Calculated properties

compound & space group & method & mean atomic volume [Å^3/atom] & experimental value \\
\hline
Nb4AuCd & Cmmm & r²SCAN & 18 & - \\
Ba(OH)2·H2O & Cm & r²SCAN+rVV10 & 10 & - \\
La$_{4}$Ti$_{3}$O$_{12}$ & R$\bar{3}$ & GGA-PBE & 13 & volume 12.33 Å³/atom (diffraction) \\
Li$_{3}$OsIr$_{2}$ & P6$_{3}$/mmc & r²SCAN & 13 & - \\
Li$_{2}$VO(PO$_{4}$) & C2/c & r²SCAN+U & 10 & - \\
RbCuS & Cmcm & GGA-PBE & 35 & - \\
CsNiCrF$_{6}$ & Imma & GGA-PBE & 16 & - \\
LuRuGe & Pnma & GGA-PBE & 18 & volume 17.81 Å³/atom (diffraction) \\
CeZnF6 & Fm-3m & r²SCAN+U & 18 & - \\
CrMnSi & P3m1 & GGA-PBEsol & 11 & - \\
Dy3NiAl3Si2 & P-62m & GGA-PBE & 19 & - \\
KCu4Te4 & P-6m2 & r²SCAN & 26 & - \\
DyPd2Si & Pnma, #62 & GGA-PBE & 18 & - \\
MgTaO$_{3}$F & Amm2 & r²SCAN & 11 & - \\
LaCo$_{8}$Si$_{5}$ & I4/mcm & r²SCAN & 12 & - \\
LuOsIrB2 & C2/c & r²SCAN & 14 & - \\
Cd$_{4}$MnS$_{5}$ & R3m & r²SCAN & 25 & - \\
NaNi$_{2}$F$_{6}$ & P6$_{3}$/mcm & r²SCAN+rVV10 & 12 & - \\
LiMn$_{2}$As$_{2}$ & I4/mmm & r²SCAN & 19 & - \\
Ti$_{4}$N$_{5}$ & C2/m & r²SCAN & 10 & - \\
Ba$_{2}$Cr$_{2}$V$_{3}$O$_{9}$ & P4/mmm & GGA-PBE & 11 & - \\
Ra$_{2}$PbO$_{4}$ & I4/mmm & r²SCAN & 19 & - \\
YIrPtAl$_{2}$ & I4mm & GGA-PBE & 18 & - \\
MgFeSiO$_{4}$ & Imm2 & GGA-PBEsol & 10 & - \\